Calculated properties

Within DFT-PBEsol, Zn6Se3TeS2 in P2, monoclinic is found to have a polycrystalline longitudinal elastic wave velocity vl of 4.577 km/s, a vt (polycrystal) of 2.476 km/s and a Debye temperature derived from elastic moduli of 303.2 K.
As measured, CuAu (P4/mmm) has a = 2.8, c = 3.67 Å (X-ray diffraction). As measured, CuAu (tetra-auricupride, P4/mmm) has a density of 15.03 g/cm³. Within DFT-PBEsol, CuAu I is found to have a unit cell dimension a of 2.840 Å, a unit-cell edge length c of 3.523 Å, a density ρ of 15.22 g cm⁻³, a nearest-neighbor distance averaged over all atoms of 2.672 Å and a smallest interatomic separation of 2.672 Å.
The (100) facet of SnSi3 in Pmn2_1, orthorhombic (6.0 Å slab, dangling bonds saturated with H) was studied in GLLB-SC, where its theoretical minimum vertical band gap equals 2.230 eV.
Within SevenNet-0 (machine-learned potential), an Al substitutional on Ru in RuSc2LaO6 in R3, rhombohedral (1 in every 4 substituted) is found to have a ΔE_sub of -5.65 eV.
Within DFT-PBE, a neutral C monovacancy (site 1 of 3) in Ta4C3 in R3m, rhombohedral (28-atom simulation cell, C-rich chemical potentials) is found to have a formation energy E_f of 1.95 eV.
Within DFT-PBEsol, orthorhombic cadmium stannate is found to have a formation energy of -1.39 eV atom⁻¹.
An Al substitutional on Zn (site 2 of 2) in Zn3MgO4 in Amm2, orthorhombic (1 in every 12 substituted) was studied in DFT-PBE, where its unit cell dimension a equals 3.289 Å, its b-axis lattice constant equals 7.959 Å, its unit-cell edge length c equals 7.867 Å, its mean dopant–neighbour distance over the 4 closest atoms equals 1.813 Å and its relative variation of the volume per atom equals -0.210 %.
BaCdOSe in Pm was studied in PW91 (remark: doubtful: it includes the strain energy of another functional's geometry), where its formation energy equals -1.65 eV atom⁻¹.
Within optB88-vdW, the (11-20) facet of Ca4SrS5 in R-3m, rhombohedral (film thickness 8.1 Å) is found to have an E_vac − E_CBM of 2.00 eV.
The (100) facet of Ti2GeSi3 in C2, monoclinic (film thickness 8.4 Å) was studied in DFT (LDA), where its density of states N(E) averaged over approximately EF ± 0.2 eV equals 0.496 states/eV per atom.
Within MACE-MPA-0 (machine-learned potential), the (010) facet of WTa2CN2 in Amm2, orthorhombic (film thickness 17.5 Å) is found to have a γ_surf of 2.36 J/m^2.
Within DFT (LDA), a neutral Sc monovacancy in scandium nitride in Fm-3m, cubic (32-site supercell) is found to have a mean outward relaxation of the nearest neighbours around the defect of 0.123 Å and a displacement d_max of the most displaced host atom of 0.123 Å.
A neutral La monovacancy in low-temperature orthorhombic lanthanum cuprate (28-site supercell) was studied in DFT-r2SCAN, where its density of states N(E) averaged over approximately EF ± 0.4 eV equals 0.288 states/eV per atom.
Within PBE0@PBE, a free-standing 2D crystal of PtSnSe3S is found to have an ionisation energy of 6.31 eV.
Within optB88-vdW, a sheet of FeCoO4 in P2/m (2 layers) is found to have a net spin moment of 0.50 μB per atom.
Within DFT-PBEsol, a (100) film of TiO2 (about 9 Å thick) is found to have an E_vac − E_CBM of 5.31 eV.